First-principles data

MACE-MPA-0 (machine-learned potential) predicts that Ce₂CoO₄ [I4/mmm] (remark: without LO-TO splitting) has a top zone-centre optical mode of 629 cm⁻¹.
GGA-PBEsol gives La₂PbSnO₆ [R3̄] (remark: without LO-TO splitting) a top zone-centre optical mode of 589 cm⁻¹.
GGA-PBE predicts that InGaAlP₃ [Cm] (pressure: 4 GPa) (remark: without LO-TO splitting) has a top zone-centre optical mode of 442 cm⁻¹.
LDA gives CuAu-I ordered InGaAs₂ [P4̄m2] (pressure: 4.5 GPa) (remark: without LO-TO splitting) a top zone-centre optical mode of 270 cm⁻¹.
PET-OMat-S (machine-learned potential) gives Ta₃NbGe₄ [Pmmm] (remark: without LO-TO splitting) a top zone-centre optical mode of 253 cm⁻¹.
vdW-DF2 gives Ga2SbBi [P4mm] (at 6 GPa) (remark: doubtful: it relaxed to a cell whose proportions differ from the given one's by over 8%; without LO-TO splitting) a top zone-centre optical mode of 160 cm⁻¹.
rigid-ion Morse (force field) gives rutile tin dioxide [P4₂/mnm] (biaxial ε∥ = -0.8%, (001) plane) (remark: without LO-TO splitting) a top zone-centre optical mode of 876 cm⁻¹. Measurements on unstrained SnO2 (rutile, P42/mnm) find a highest zone-centre phonon of 776 cm⁻¹ (B2g Raman).
GGA-PBE predicts that mercury(I) oxide (Hg₂O) [Pn3̄m] (remark: without LO-TO splitting) has a top zone-centre optical mode of 290 cm⁻¹.
MACE-MPA-0 (machine-learned potential) gives HfTiB₄ [P6/mmm] (remark: without LO-TO splitting) a top zone-centre optical mode of 790 cm⁻¹.
SevenNet-l3i5 (machine-learned potential) predicts that AlPb₂NbO₆ [Pmm2] (remark: without LO-TO splitting) has a top zone-centre optical mode of 678 cm⁻¹.
SevenNet-l3i5 (machine-learned potential) predicts that AgHg2GaS4 [Pmn21] (remark: without LO-TO splitting) has a top zone-centre optical mode of 314 cm⁻¹.
PET-OMat-S (machine-learned potential) predicts that Hf2Nb3N5 [P-6m2] (remark: without LO-TO splitting) has a top zone-centre optical mode of 628 cm⁻¹.
PET-OMat-S (machine-learned potential) gives Ru₂GeSi [P2₁] (remark: without LO-TO splitting) a top zone-centre optical mode of 409 cm⁻¹.
PET-OMAD-S (machine-learned potential) gives WC-type vanadium nitride (remark: without LO-TO splitting) a top zone-centre optical mode of 603 cm⁻¹.
spline MEAM (force field) gives open-framework silicon (Si24) [Cmcm] (biaxial ε∥ = -0.75%, (001) plane) (remark: without LO-TO splitting) a top zone-centre optical mode of 605 cm⁻¹. As measured, unstrained Si (diamond cubic, Fd-3m) has a highest zone-centre phonon of 520 cm⁻¹ (single crystal, micro-Raman).
LAK predicts that zinc blende aluminum arsenide [F4̄3m] (biaxial ε∥ = -1%, (001) plane) (remark: without LO-TO splitting) has a top zone-centre optical mode of 369 cm⁻¹. Experimentally, unstrained AlAs (zinc blende, F-43m) has a highest zone-centre phonon of 363 cm⁻¹ (Raman).
rigid-ion Morse (force field) gives zinc metastannate (ZnSnO₃) [C2/m] (remark: without LO-TO splitting) a top zone-centre optical mode of 819 cm⁻¹.
GFN1-xTB (tight binding) predicts that Al₄SbAs₂P [P4̄2m] (remark: without LO-TO splitting) has a top zone-centre optical mode of 392 cm⁻¹.
GGA-PBE predicts that Cu₂NF [P4̄m2] (remark: without LO-TO splitting) has a top zone-centre optical mode of 642 cm⁻¹.
PBEsol+D3(BJ) gives LiAg₃ [Pm3̄m] (remark: without LO-TO splitting) a top zone-centre optical mode of 342 cm⁻¹.
SevenNet-l3i5 (machine-learned potential) gives Y₂AsPS₈ [I4̄m2] (remark: without LO-TO splitting) a top zone-centre optical mode of 478 cm⁻¹.
PET-OMat-S (machine-learned potential) gives AgAl₂NbCo₈ [P3m1] (remark: without LO-TO splitting) a top zone-centre optical mode of 369 cm⁻¹.
GGA-PBE gives SrLi₄CTe [R3m] (pressure: 3 GPa) (remark: without LO-TO splitting) a top zone-centre optical mode of 521 cm⁻¹.
GGA-PBEsol predicts that ZnO [F-43m] (-1.5% biaxial strain in the (110) plane) (remark: without LO-TO splitting) has a top zone-centre optical mode of 401 cm⁻¹. Experiment gives unstrained ZnO (P63mc) a highest zone-centre phonon of 551.7 cm⁻¹ (single crystal, 10 K, inelastic neutron scattering).